Simulation summary

crystal  symmetry  theory  atomic volume [Å³ per atom]  experiment
HfMoNi6  P-6m2, hexagonal  r2SCAN  12.1  -
Ge3Sr4Tl  Imm2, orthorhombic  r2SCAN  30.7  -
BePt  P4/mmm, tetragonal  PBEsol  11.2  -
KTeO3  Fm-3m  r2SCAN  13.6  -
KSnN  P63mc  r²SCAN+rVV10  20.1  -
B3Rh2  P63/mmc, hexagonal  r2SCAN  9.7  -
TlTaCl6  R-3  r²SCAN+rVV10  26.1  -
Mg2O4Sn  Cmmm, orthorhombic  HSE06  11.6  -
SnI2·3H2O  C2  rev-vdW-DF2  18.9  -
Bi2MoO6  Aea2, orthorhombic  r2SCAN  14.1  Bi2MoO6 (Pca21): volume = 13.64 Å³/atom (diffraction)
SZr2  P63/mmc, hexagonal  r2SCAN  20.4  -
Na2O3Te  Cc, monoclinic  r²SCAN+rVV10  14.5  Na2O3Te (P21/c): volume = 14.67 Å³/atom (diffraction)
Rb2Pd2TlBi  Pm  PBEsol  31.8  -
AlLaRh2  R-3m, rhombohedral  r2SCAN  18.1  -
AgCdITe  R3m, rhombohedral  r²SCAN+rVV10  34.7  -
Ca2NaSbTe4  Cm, monoclinic  r2SCAN  32.2  -
CKNO5  P1, triclinic  r2SCAN  16.2  -
BrNO2  Pmmn, orthorhombic  r²SCAN+D4  20.1  -
Sn2SCl2  Pnma  r2SCAN  28.4  -
CuGaS2  Cm, monoclinic  HSE06  19.0  CuGaS2 (I-42d): volume = 18.72 Å³/atom (diffraction)
sulvanite-type Cu3Te4V  -  r2SCAN  25.7  -
CaMg3Ni2  P6/mmm, hexagonal  PBEsol  19.1  -
Ba(BF4)2  C2/m  r2SCAN  12.6  volume = 12.61 Å³/atom (200 K, diffraction)
As2KLiZn2  P-6m2, hexagonal  r2SCAN  23.0  -
ErO6Sc3  Ibca, orthorhombic  PBEsol  12.3  -
As2Ga2MgS4  R-3m, rhombohedral  optB86b-vdW  21.6  -
Dy2OS2  P21/c, monoclinic  r2SCAN  19.2  volume = 19.29 Å³/atom (diffraction)
BiKO2  C2/c, monoclinic  HSE06  19.7  volume = 18.92 Å³/atom (diffraction)
AlO8Pt2Ta  Immm, orthorhombic  r2SCAN  10.7  -
BrCl3PbSr  Pmn21, orthorhombic  r²SCAN+rVV10  27.2  -
KF5  Imm2  r²SCAN+rVV10  14.9  -
Br2C3La4  C2/m, monoclinic  r2SCAN  23.6  -